DFT results

Calculations on HfMo6P4 (P-6m2) (at 3 GPa) with HSEsol yield a theoretical band-gap energy of 0.00 eV.

Calculations on Zn2Au (Immm) with GGA-PBEsol yield a density of 12.11 g/cm^3, an average nearest-neighbor distance of 2.700 Å, an a of 3.212 Å, a b of 3.390 Å, a cell length c of 8.257 Å and an average Zn-site bond length (12 nearest neighbors) of 2.799 Å.

Calculations on Cu2MgSiTe4 (Amm2) (keeping the MgCu2GeTe4 lattice) with GGA-PBEsol yield a density of states within about 0.2 eV of the Fermi energy of 0.304 states/eV per atom.

With SevenNet-0 (machine-learned potential), we obtain for Ga2Ir3Fe (P4/mmm) (+1% equibiaxial strain in (110)) a mean atomic volume of 14.2 A^3/atom.

Calculations on AsN2F5 (Immm) with rev-vdW-DF2 yield a formation energy from the elements of -1.52 eV/atom.

Calculations on C4H4O2 (P21) (+3% biaxial strain in the (001) plane, other dimensions held) with LDA yield a theoretical band-gap energy of 3.53 eV.

With EAM (force field), we obtain for Cu7Ni (I4/mmm) (remark: without LO-TO splitting) a highest Γ-point phonon frequency of 284 1/cm.

With LDA, we obtain for SnZr2 (P4/nmm) a density of states within about 0.2 eV of the Fermi energy of 0.792 states/eV per atom.

Calculations on CdMg2CaTe3Se (Fmm2) with GGA-PBEsol yield a mean atomic volume of 26.5 A^3/atom.

With LDA, we obtain for C14H24Pb2 (C2/m) (remark: doubtful: it includes the strain energy of another functional's geometry) a formation energy from the elements of 0.05 eV/atom.

With rev-vdW-DF2, we obtain for CdO (Pnma) (keeping the HgO lattice) (remark: doubtful) a theoretical band-gap energy of 0.00 eV. In the lab, unstrained CdO (phase not stated) shows a band gap of 0.84 eV (indirect).

With GGA-PBEsol, we obtain for Hf3CdC (Cmcm) (on the lattice of Hf3AlC) a density of states within about 0.2 eV of the Fermi energy of 0.583 states/eV per atom.

With r²SCAN, we obtain for MoCs2F6 (P-3m1) a formation energy from the elements of -3.00 eV/atom.

With SOGGA11, we obtain for β-MoSi2 a mean atomic volume of 13.6 A^3/atom. Experimentally, MoSi2 (I4/mmm) has a volume of 13.42 Å³/atom (diffraction).

With GGA-PBEsol, we obtain for Y3ZnGa2 (P4/mmm) a density of states within about 0.4 eV of the Fermi energy of 0.580 states/eV per atom.

Calculations on SrGeH6 (Fm-3m) with r²SCAN-L yield a formation energy from the elements of 0.04 eV/atom.